Calculated properties

compound & symmetry & case & method & remark & result & measured \\
\hline
C₅H₃ClN₂O₂ & No. 1 & P = 2 GPa & vdW-DF3-opt1 & - & V/N 10 Å3/atom & C5H3ClN2O2 (P1) at ambient pressure: volume 11.50 Å³/atom (100 K, diffraction) \\
KRbZnSnTe₄ & No. 23 & - & r²SCAN & doubtful & relative permittivity ε_r (electronic contribution, averaged over directions) 6.653; n_avg (long-wavelength limit, mean over directions) 2.579 & - \\
In₃TiAl₂Sb₆ & No. 25 & - & optB88-vdW & - & electronic DOS in a window of about ±0.4 eV centered on the Fermi energy 0.321 states/eV per atom; spin polarisation in the vicinity of the Fermi level 66.65 %; maximum site-projected spin moment 0.801 Bohr magnetons & - \\
KNa2Au3P2 & R-3m & - & GGA-PBEsol & - & E_form -0.4 eV per atom & - \\
SnGeSe2 & Cm & - & GGA-PBEsol & - & D_calc 6.068 g cm⁻³; mean nearest-neighbour (NN) spacing 2.758 angstrom; a-axis length 7.075 angstrom; length of lattice vector b 4.055 angstrom; unit cell dimension c 7.060 angstrom; lattice angle β of the conventional cell 109.3 deg & - \\
Ti₂ZnN & No. 194 & ε_biax = +1% in the (0001) plane & r²SCAN & - & V/N 13 Å3/atom & - \\
SnZnSe₂ & No. 59 & - & HSE & - & average electron effective mass 0.34 mₑ & - \\
TlInS₂ & No. 160 & - & GGA-PBEsol & - & E_form -0.5 eV per atom & - \\
ordered Sc₀.₂₅Ga₀.₂₅Al₀.₅N & No. 6 & - & GGA-PBEsol & - & average electron effective mass 0.27 mₑ & - \\
Ga2Te3 & R-3m & - & r2SCAN+rVV10 & - & electronic DOS in a window of about ±0.2 eV centered on the Fermi energy 0.336 states/eV per atom & - \\
CrB & No. 63 & - & DFT-LDA & - & calculated bandgap 0.0 eV & band gap 0 eV (orthorhombic, Bf type, metallic, no gap) \\
ordered Na₀.₅Li₀.₅InTe₂ & No. 82 & +4.5% shear, axes [001] and [100] & HISS & - & calculated minimum direct band gap 2.375 eV & - \\